First-principles data

formula & symmetry & system & measured & theory & remark & result \\
\hline
UPtIn & P-62m, #189 & +4.5% (10-10) biaxial strain, out-of-plane dimension fixed & - & r2SCAN meta-GGA & - & electronic density of states near the Fermi level (within about 0.2 eV) 1.030 states/eV per atom; degree of spin polarisation around EF 45.56 %; maximum site-projected spin moment 2.516 μB \\
MoAgCl6 & R-3, #148 & ε_[1-100] = +1%, uniaxial & - & HSE06 hybrid DFT & doubtful & calculated band gap Eg 0.76 eV \\
CdI2-type HfSe2 & - & - & - & r2SCAN meta-GGA & - & electron band mass 0.49 m_0 \\
LaMnSbO6 & P312 & at 9 GPa & - & GGA-PBEsol & - & maximum site-projected spin moment 2.663 μB; magnetocrystalline anisotropy energy E_MCA (positive favors an easy axis) -0.001 meV/atom; MCA energy density (+ easy axis, − easy plane) -0.015 MJ/m³; μ_orb of the most magnetic element -0.022 μB \\
TiFe6Ge4Si2 & P6/mmm, #191 & ε_[1-100] = -1.5%, uniaxial & - & GGA-PBEsol & doubtful & average transverse strain 0.391 % \\
BaRuGa6 & P4/mmm, #123 & - & - & HSE06 hybrid DFT & doubtful: it includes the strain energy of another functional's geometry & formation energy from the elements -0.36 eV/atom \\
ZrRhAl5 & P4/mmm, #123 & ε_biax = -2.4% in the (100) plane & - & HSEsol & - & electronic density of states near the Fermi level (within about 0.2 eV) 0.235 states/eV per atom \\
NbS2 & R-3m, #166 & ε_biax = +1.2% in the (0001) plane & - & GFN1-xTB (tight binding) & - & electronic density of states near the Fermi level (within about 0.2 eV) 1.141 states/eV per atom; mean Fermi velocity ⟨vF⟩ 1.795 10⁵ m/s; strain energy 1.758 meV/atom; ⟨σ∥⟩ (tension positive) 1.038 GPa \\
C3H5N9 & P-1 & +1.5% biaxial strain in the (001) plane & unstrained C3H5N9 (P-1): volume = 9.92 Å³/atom (150 K, diffraction) & rVV10 & - & average volume per atom 9.8 Å3/atom \\
EuAu & Cmcm, #63 & ε_biax = +1.6% in the (001) plane & - & r2SCAN meta-GGA & - & average volume per atom 27.4 Å3/atom \\
La4RhCu3 & Pmm2, #25 & - & - & PBEsol+DMFT & - & largest long-lived d-shell local moment in the paramagnetic state 0.027 μB; instantaneous d-shell moment (maximum over sites) 1.181 μB; m*/m_band 1.007 \\
AlAsO4 & C2221, #20 & - & - & HLE16 & - & electron band mass 0.87 m_0 \\
Hf3V2C3N2 & I4/mmm, #139 & - & - & r2SCAN meta-GGA & without LO-TO splitting & ω_max(Γ) 720 cm-1 \\
Ti2TaNbCo12 & P4/mmm, #123 & ε_[100] = -1.6%, uniaxial & - & GGA-PBEsol & - & average volume per atom 11.2 Å3/atom \\
YPt7 & Fm-3m & - & - & GGA-PBEsol & - & calculated band gap Eg 0.00 eV \\
ordered W0.6Mo0.4N & Cm, #8 & ε_biax = +0.5% in the (001) plane & - & r2SCAN meta-GGA & - & average volume per atom 10.3 Å3/atom \\
Zn2Cd6S7Se & P3m1, #156 & - & - & r2SCAN meta-GGA & - & E_onset (α = 10 μm⁻¹) 3.288 eV; reflectance at 589 nm 19.40 %; real refractive index (589 nm) 2.561; extinction coefficient κ (λ = 589 nm) 0.171; real refractive index (193 nm) 2.327; extinction coefficient κ (λ = 193 nm) 1.417 \\
chalcopyrite MgSiP2 & - & ε_[110] = -1.5%, uniaxial & - & r2SCAN meta-GGA & - & hole effective mass (harmonic mean over directions) 0.375 m_0; strain energy 1.319 meV/atom; stress along the uniaxial loading direction (positive for tension) -1.354 GPa \\
Ga4AlInN6 & Cmmm, #65 & ε_[001] = -0.8%, uniaxial & - & GW (G₀W₀@r²SCAN) & - & calculated lowest direct band-gap energy E_dir 2.463 eV \\
CuAlO2 & I-42d, #122 & - & - & GGA-PBEsol & - & formation energy from the elements -1.90 eV/atom \\
Ni9PdSn2 & P4/mmm, #123 & - & - & r2SCAN meta-GGA & doubtful: it includes the strain energy of another functional's geometry & formation energy from the elements -0.05 eV/atom \\
C4Te6 & P21/c, #14 & external pressure of 4 GPa & - & PET-OMAD-S+D3(BJ) (machine-learned potential) & - & lowest ω_opt(Γ) (< 0 if imaginary) 36.96 cm-1 \\
NbVNi6 & P-6m2 & - & - & GGA-PBEsol & - & electronic density of states near the Fermi level (within about 0.2 eV) 0.759 states/eV per atom \\
C10H18Br2N4S2Sn & P-1, #2 & uniaxial [010] strain of +2.4%, laterally clamped & - & rVV10 & doubtful: the cells may differ in a second way, such as a distortion that only some of them made, so their differences needn't come from the stated change & electron band mass 3.54 m_0 \\